DFT results

GGA-PBEsol predicts that tetragonal Be2SeTe (P-4m2, no. 115) has an average volume per atom of 19.4 Å³/atom.
EAM (force field) predicts that tetragonal intermetallic FePd2Pt (P4/mmm, no. 123) has an average volume per atom of 13.8 Å³/atom.
GGA-PBEsol gives rhombohedral lead sulfide (R3m, no. 160) an average volume per atom of 30.6 Å³/atom. As measured, PbS (Fm-3m) has a volume of 25.86 Å³/atom (120 K, diffraction).
GGA-PBEsol gives cubic intermetallic WRu2Zn (Fm-3m, no. 225) (pressure: 7.5 GPa) an average volume per atom of 13.5 Å³/atom.